First-principles data

DFT (r2SCAN) run on Rb2NaMnF6 [#139] finished: net spin moment = 0.4 μB per atom
PET-OMat-S (machine-learned potential) run on Sc7Ge2Te2 [Imm2], neutral Ge interstitial, 33-atom cell, from the pure elements finished: formation energy E_f = -0.1 eV
DFT (r2SCAN) run on InAl3PAs3 [#156], neutral aluminum monovacancy (site 1 of 3), 32-atom cell finished: mean outward relaxation of the nearest neighbours around the defect = 0.031 Å, maximum atomic displacement in the host lattice = 0.155 Å
DFT-LDA run on lapieite (CuNiSbS3), (010) face, 3.7 Å film finished: valence band maximum below the vacuum level = 5.3 eV
DFT (r2SCAN) run on Na3AgAl2B2S8 [C2] finished: atomic volume = 19 Å³/atom
vdW-DF3-opt1 run on Hf6N2O [#162], selenium incorporated on the nitrogen sublattice, 1 in 6 finished: substitution energy = 3.6 eV
DFT (PBEsol) run on (010)-oriented Sc2Mn2Ga2C surface [#12], 4.9 Å film finished: surface energy = 2.1 J m⁻²
DFT-LDA run on ZrO2 [C2/m], (010) surface, 10.4 Å film (remark: doubtful: it includes the strain energy of another functional's geometry) finished: surface energy = 1.6 J m⁻²; vs measured: ZrO2 (amorphous): mean surface energy 0.5 J/m² (surface in air, drop solution calorimetry)
DFT (PBEsol) run on Au4CuGa2 [#55], neutral antisite gallium on the copper sublattice, 28-atom cell finished: density of electronic states g(E) within roughly 0.4 eV on either side of the Fermi level = 0.281 states/eV per atom
hybrid DFT (HSE06) run on Y8GaGe3Te4 [#166], tin incorporated on the germanium sublattice, 1 in 6 finished: substitution energy = 0.6 eV
DFT (r2SCAN) run on LaPd6Cu6 [#12], neutral palladium monovacancy (site 2 of 3), 26-atom cell finished: density of electronic states g(E) within roughly 0.4 eV on either side of the Fermi level = 0.307 states/eV per atom
hybrid DFT (HSE06) run on KMnVF6 [P312], (11-20) surface, 5.5 Å film finished: valence band maximum below the vacuum level = 6.3 eV
DFT (r2SCAN) run on LaNiGa3 [#107], barium incorporated on the lanthanum sublattice, 1 in 5 finished: substitution energy = 1.5 eV
DFT (PBEsol) run on La6AlSb2 [P-62m] finished: C33 = 67.85 GPa, C44 = 21.78 GPa, Hill-averaged Poisson ratio = 0.346, polycrystalline longitudinal sound velocity = 3.373 km s⁻¹, transverse elastic wave velocity in the polycrystal = 1.636 km s⁻¹, elastic Debye temperature θD = 174.5 K
optPBE-vdW run on BaCa2MgSi2O8 [#147] finished: atomic volume = 13 Å³/atom; vs measured: volume 12.38 Å³/atom (diffraction)
DFT (PBEsol) run on CaScAu4, thin (110)-oriented layer, about 10 Å thick, with Pd for the outermost Au finished: electron work function = 3.5 eV
rSCAN run on RuIrCu2Al8 [#89] finished: density of electronic states g(E) within roughly 0.4 eV on either side of the Fermi level = 0.406 states/eV per atom
hybrid DFT (HSE06) run on (001)-oriented Ti2Ga surface [#63], 9.1 Å film finished: density of electronic states g(E) within roughly 0.2 eV on either side of the Fermi level = 0.955 states/eV per atom
DFT (r2SCAN) run on Si8Ge5Sn3 [#1], neutral silicon monovacancy (site 3 of 8), 32-atom cell, from the pure elements finished: formation energy E_f = 1.2 eV
DFT (PBEsol) run on Ti5Ru6Sb [Immm] finished: elastic Debye temperature θD = 488.9 K
DFT (PBEsol) run on (001)-oriented Hf6Fe5Co surface [#71], 13.2 Å film finished: average nearest-neighbour interatomic distance = 2.618 Å, slab thickness between the outermost nuclei = 11.04 Å, shortest interatomic distance d_min = 2.510 Å
rVV10 run on Ga8Te3Se4S [#1], bismuth incorporated on the selenium sublattice (site 3 of 4), 1 in 8 (remark: doubtful) finished: net μ_spin per cell = 0.394 μ_B, largest local spin magnetic moment μ_spin = 0.092 μ_B
r2SCAN+rVV10 run on Rh3S8 [#148], neutral native sulfur interstitial, 33-atom cell finished: density of electronic states g(E) within roughly 0.4 eV on either side of the Fermi level = 0.357 states/eV per atom
hybrid DFT (HSE06) run on (11-20)-oriented In2CoNiSb2 surface [#160], 8.7 Å film finished: theoretical bandgap energy = 0.0 eV
hybrid DFT (HSE06) run on (100)-oriented Li2AgAsS4 surface [#121], 8.3 Å film finished: average nearest-neighbour interatomic distance = 2.236 Å, slab thickness between the outermost nuclei = 8.390 Å, shortest interatomic distance d_min = 2.123 Å
DFT (r2SCAN) run on Ba3AlN3 [#176], indium incorporated on the aluminum sublattice, 1 in 6 finished: a-axis length = 8.144 Å, lattice constant c = 5.679 Å, average distance from the impurity site to the 3 nearest atoms = 2.108 Å, ΔV_atom/V_atom = 0.566 %
DFT-LDA run on MnCoPt2Ni2 [#10] (remark: doubtful: it includes the strain energy of another functional's geometry) finished: formation energy from the elements = 0.0 eV per atom
rVV10 run on CaSb2O4 [#12] finished: effective mass of electrons = 0.82 m_e
DFT (PBEsol) run on (001)-oriented Ba2PbF6 surface [#71], 19.2 Å film finished: valence band maximum below the vacuum level = 5.2 eV
PET-OMat-S (machine-learned potential) run on NbS2 [#166], 2D sheet, 1 layer (remark: doubtful: it includes the strain energy of another functional's geometry) finished: formation energy from the elements = -1.0 eV per atom
DFT (PBEsol) run on Na7LiO8 [#12] finished: formation energy from the elements = -1.1 eV per atom
hybrid DFT (HSE06) run on Co3Si [#63] (remark: doubtful: the cells may be in different spin or electronic states, so their differences needn't come from the stated change) finished: net spin moment = 1.0 μB per atom